## potassium lithium nickel fluoride KLiNiF₆ [F-43m, No. 216]
r2SCAN+U results
incompressibility: 44 GPa

## zincblende BePo
DFT (r2SCAN) results
incompressibility: 51 GPa

## Br₃GeLi [R3c, No. 161]
r2SCAN+rVV10 results
incompressibility: 13 GPa

## B3 BeTe
DFT (r2SCAN) results
incompressibility: 59 GPa
experiment: bulk modulus = 66.8 GPa (zinc blende (B3), powder, 300 K)

## La4O5Se [P-3m1]
DFT (r2SCAN) results
incompressibility: 110 GPa

## cadmium palladium fluoride CdPdF₄ [I4/mcm, No. 140]
DFT (r2SCAN) results
incompressibility: 103 GPa

## AgTaO3 [R-3c]
DFT (r2SCAN) results
incompressibility: 194 GPa

## hexagonal InGaO3 [P63/mmc]
DFT (r2SCAN) results
incompressibility: 198 GPa

## lutetium iron boride LuFe₂B₂ [I4/mmm, No. 139], ISPIN = 1
DFT (r2SCAN) results
incompressibility: 117 GPa

## lithium aluminum hydride LiAlH₄ [Cmmm, No. 65]
DFT (r2SCAN) results
incompressibility: 38 GPa

## IrInSn intermetallic [F-43m, No. 216]
DFT (r2SCAN) results
incompressibility: 127 GPa

## yttrium actinium cobalt oxide YAc₂CoO₆ [R-3, No. 148]
r2SCAN+U results
incompressibility: 163 GPa